{"formula": "UGeAs", "sg": "I4/mmm", "xc": "r²SCAN", "volume [Å³/atom]": 21.4}
{"formula": "CaHgO2", "sg": "R-3m", "xc": "HSE", "calculated E_gap [eV]": 3.84}
{"formula": "NaHg2TiF6", "sg": "P-1", "xc": "r²SCAN+U", "volume [Å³/atom]": 17.6}
{"formula": "Ba2Sc2O5", "sg": "Pbam", "xc": "r²SCAN", "volume [Å³/atom]": 15.6}
{"formula": "TiVIn2", "sg": "P4/mmm", "xc": "r²SCAN", "maximum atomic magnetic moment μ_max [μB]": 2.15, "magnetic polarization J [T]": 0.00, "spin polarization ratio at the Fermi energy (absolute value) [%]": 0.0}
{"formula": "AlOF", "sg": "P21/c", "xc": "HSE06+D3", "calculated E_gap [eV]": 7.26}
{"formula": "Sr3CrIr2O9", "sg": "P4/mmm", "xc": "r²SCAN", "volume [Å³/atom]": 12.0}
{"formula": "beta-Be3N2", "xc": "HSE", "volume [Å³/atom]": 6.7, "observed": "Be3N2 (Ia-3): volume = 6.75 Å³/atom (diffraction)"}
{"formula": "BiMnRuO6", "sg": "P312", "xc": "r²SCAN", "maximum atomic magnetic moment μ_max [μB]": 2.44, "magnetic polarization J [T]": 0.00, "energy of the lowest non-ferromagnetic order relative to the ferromagnetic state [meV per magnetic atom]": -93.5}
{"formula": "Tl2Ag3InTe4", "sg": "Pmn2_1", "xc": "r²SCAN+rVV10", "bulk modulus B0 [GPa]": 35}
{"formula": "TbAsS", "sg": "Pnma", "xc": "r²SCAN", "D_calc [g/cm³]": 7.03, "decomposition energy (negative if stable) [meV per atom]": -73, "N(EF) [per eV per atom]": 0.00}
{"formula": "LiZrRhIn", "sg": "F-43m", "xc": "r²SCAN", "calculated E_gap [eV]": 0.00}